First-principles data

formula	space group	case	theory	remark	result	observed
SnZrHf₂Se₈	#156	-	LDA	doubtful: it includes the strain energy of another functional's geometry	energy of formation -1.07 eV/atom	-
MgCs₂H₄	#139	+0.8% [100] uniaxial strain	PBEsol	-	computed smallest direct gap 3.108 eV	-
IrMoNbTi	#216	-	RPA@PBEsol	doubtful: it includes the strain energy of another functional's geometry	energy of formation -0.54 eV/atom	-
SnHf₃O₈	#215	-	DD-RSH-CAM	-	computed band gap 6.76 eV	-
Sn₃CuO₄	#38	-	r2SCAN+rVV10	-	volume 16.9 Å³/atom	-
Zn₃Cd₂S₂Se₃	#160	under biaxial strain of +1% in the (11-20) plane	r²SCAN	-	energy relative to the unstrained cell 1.630 meV/atom; mean in-plane stress, positive in tension 1.094 GPa	-
V₂TiTa₃C₆	#99	-	r²SCAN	-	density 10.25 g/cm³; mean distance to the nearest neighbour 2.100 Å; lattice constant a 3.089 Å; lattice constant c 12.98 Å; mean distance from the Ti site to its 6 nearest neighbours 2.174 Å	-
CsRbK2Cd4As4	C2/m	-	PET-OMAD-S (machine-learned potential)	-	energy of formation -0.39 eV/atom	-
HgPb₃S₂Te₂	#156	-	PET-OMat-S (machine-learned potential)	-	elastic constant C11 34.72 GPa; elastic constant C12 35.77 GPa; elastic constant C13 24.47 GPa; elastic constant C33 21.62 GPa; elastic constant C44 -0.94 GPa	-
Au₂RbPS₄	#23	-	r²SCAN	without LO-TO splitting	top optical phonon 522 cm-1	-
alpha-GeTe	R3m	-2.4% biaxial strain in the (10-10) plane, other dimensions held	HSE06	-	computed smallest direct gap 0.851 eV	-
ZrIn₂ZnN₄	#82	in the ZnSc₂ZrN₄ lattice	evGW@r2SCAN	-	computed smallest direct gap 3.158 eV	-
Fe3AlGe2	Cmmm	-	HSE06	-	volume 15.3 Å³/atom	-
BaBO3	P1	-	LDA	-	energy of formation -2.73 eV/atom	-
A15 V3Ga	Pm-3n	+5.4% shear strain between [110] and [001]	PBEsol	-	density of states within about 0.2 eV of the Fermi level 1.653 states/eV per atom; energy relative to the unstrained cell 1.834 meV/atom; shear stress 1.334 GPa	-
Pb₄SrSe₂S₃	#71	-	r²SCAN	-	mean electronic relative permittivity 11.30; long-wavelength refractive index (mean over directions) 3.362	-
ScYO₄	#8	-	r²SCAN	-	static permittivity 12.8	-
CoCu8	I4/mmm	-	r2SCAN+rVV10	-	energy of formation 0.06 eV/atom	-
AuNi₄	#166	-	HSE06	doubtful: the cell isn't fully relaxed	net moment 0.74 μB/atom	-
NiNb₅	#65	under biaxial strain of +2% in the (001) plane	HSE06	-	computed band gap 0.00 eV	-
Y3InO	Pm-3m	-	MS2	-	volume 21.5 Å³/atom	-
ZnMg₄O₅	#71	at p = 6 GPa	PET-OMAD-S (machine-learned potential)	-	volume 9.1 Å³/atom	-
TiSTe	#187	-	r2SCAN+rVV10	-	density of states within about 0.2 eV of the Fermi level 0.639 states/eV per atom; spin polarisation near the Fermi level 23.47 %; largest spin moment on one atom 0.109 μB	-
In₅PAs₄	#119	under biaxial strain of -1.2% in the (001) plane	TPSSh	doubtful: the k-mesh, or the interpolation on it, may be too coarse	computed smallest direct gap 0.453 eV	-
phosphorus	#166	at p = 6 GPa	LDA	without LO-TO splitting	top optical phonon 541 cm-1	P (orthorhombic A17 black phosphorus, Cmce) at ambient pressure: highest zone-centre phonon = 467 cm⁻¹ (Raman)
Pb₂CuAs₃	#9	under biaxial strain of -1.5% in the (010) plane	PET-MAD-S 1.6 (machine-learned potential)	-	energy relative to the unstrained cell 3.334 meV/atom; mean in-plane stress, positive in tension -1.285 GPa	-
CuAgSb	#216	-	r²SCAN	-	volume 20.4 Å³/atom	-
Ag₂PdY₃	#164	-	r²SCAN	-	volume 23.0 Å³/atom	-
Ga3AlP2As2	R3m	+1% biaxial strain in the (11-20) plane	r²SCAN	-	energy relative to the unstrained cell 2.353 meV/atom; mean in-plane stress, positive in tension 1.730 GPa	-
Sr2LuAsO6	C2/m	-	SevenNet-0 (machine-learned potential)	-	energy of formation -2.67 eV/atom	-
Cs₃PS₃	#160	+1.5% [1-100] uniaxial strain, lateral dimensions fixed	HSE06	-	computed band gap 3.29 eV	-
AlTi₂HfC₄	#47	-	r2SCAN-L	-	density of states within about 0.2 eV of the Fermi level 0.371 states/eV per atom	-